Simulation summary

With HSE06, we obtain for In₂BiTe₄ (space group #126) a calculated energy gap of 1.5 eV. With HSE06, we obtain for Rb2OsF6 (space group I4/mmm) a calculated energy gap of 2.3 eV. With HSE06, we obtain for W₂Cr₃Mn₃O₁₆ (space group #1) a calculated energy gap of 1.9 eV. Calculations on Ca3EuN2I2 (space group P3m1) with HSE06 yield a calculated energy gap of 1.7 eV. Calculations on C₃H₉B₃Cl₉N₃Si₃ (space group #161) with HSE06 yield a calculated energy gap of 6.3 eV. Calculations on MoNaSiO₅ (space group #15) with HSE06 yield a calculated energy gap of 0.8 eV. Calculations on C20H24CoN14O4 (space group P-1) with HSE06 yield a calculated energy gap of 4.3 eV. With r2SCAN, we obtain for Hf2FeAl (space group P4/mmm) a calculated energy gap of 0.0 eV. Calculations on BeCs₂Br₄ (space group #11) with HSE06 yield a calculated energy gap of 5.7 eV. Calculations on MgCs₂Po₂ (space group #72) with HSE06 yield a calculated energy gap of 2.3 eV. With r2SCAN, we obtain for Sr3CaZn (space group C2/m) a calculated energy gap of 0.0 eV. With r²SCAN+rVV10, we obtain for ThCl4 (space group I41/a) a calculated energy gap of 4.2 eV. With HSE06, we obtain for CaTiTaP₃O₁₂ (space group #161) a calculated energy gap of 2.0 eV. With r²SCAN+rVV10, we obtain for potassium tetrachloroplumbate(II) (space group #55) a calculated energy gap of 3.6 eV. Calculations on RePuB₂ (space group #62) with r2SCAN yield a calculated energy gap of 0.0 eV. Calculations on C₁₃H₁₂Cl₂N₄OS (space group #2) with HSE06 yield a calculated energy gap of 3.9 eV. With r2SCAN, we obtain for PtPd₃Sr₂Sb₄ (space group #115) a calculated energy gap of 0.0 eV. With r²SCAN+rVV10, we obtain for Sn₂Ag₂Ca₃P₄ (space group #164) a calculated energy gap of 0.0 eV. With r²SCAN+rVV10, we obtain for ordered Ca₃As₁.₅P₀.₅ (space group #14) a calculated energy gap of 1.5 eV. With HSE06, we obtain for WZnSrBaO₆ (space group #216) a calculated energy gap of 4.5 eV. Experimentally, WZnSrBaO6 (Fm-3m) has a band gap of 3.5 eV (powder, 295 K, diffuse reflectance). Calculations on Ba3Nb16O23 (space group Cmmm) with HSE06 yield a calculated energy gap of 0.0 eV. With r²SCAN+rVV10, we obtain for PaSc₂Rb₂Te₆ (space group #12) a calculated energy gap of 0.6 eV. With HSE06, we obtain for C10H14N8O4S2 (space group P21/c) a calculated energy gap of 5.0 eV. With HSE06, we obtain for Rh₃NaRb₂F₁₂ (space group #166) a calculated energy gap of 3.4 eV. With HSE06, we obtain for Al₂InLiCl₈ (space group #164) a calculated energy gap of 5.3 eV. Calculations on NpLaTl₂Se₄ (space group #10) with r²SCAN+rVV10 yield a calculated energy gap of 1.2 eV. With HSE06, we obtain for C₂H₆Cl₄STe (space group #14) a calculated energy gap of 3.2 eV. Calculations on Ba3CeTh2P6 (space group C2/m) with HSE06 yield a calculated energy gap of 0.9 eV. With r²SCAN+rVV10, we obtain for RuAgTl₂Cl₆ (space group #12) a calculated energy gap of 0.4 eV. Calculations on CdLiK₂Cl₅ (space group #36) with HSE06 yield a calculated energy gap of 5.2 eV. Calculations on AsP (space group #12) with r²SCAN+rVV10 yield a calculated energy gap of 0.0 eV. When P0.5As0.5 (alloy, Cmce) is measured, the band gap is 0.26 eV (absorption edge from polarised infrared reflection). Calculations on V₃Te₄ (space group #176) with HSE06 yield a calculated energy gap of 0.0 eV.